Computed values

Calculations on RbSc(SeO$_3$)$_2$ (P6$_3$mc, no. 186) with HSE06 yield a computed band gap E$_g$ of 5.93 eV. In experiments on it, the optical gap is 4.9 eV (298 K, UV-vis diffuse reflectance).
With r2SCAN+rVV10, we obtain for C12H10AgN5O3 (No. 2) a V$_{zz}$ at the Ag nucleus of -17.7 ×10²¹ V/m² and an EFG asymmetry parameter η at the Ag site of 0.29.
With r2SCAN, we obtain for CoRh2Pt9 (P4/mmm) an atomic volume of 14.8 Å³/atom.
Calculations on SiP$_2$Se$_6$ (R3, no. 146) with r2SCAN+rVV10 shifted to the HSE06 gap yield an ordinary-ray index of refraction at a wavelength of 589 nm of 3.78 and a refractive index at 589 nm for light polarized along c of 2.79.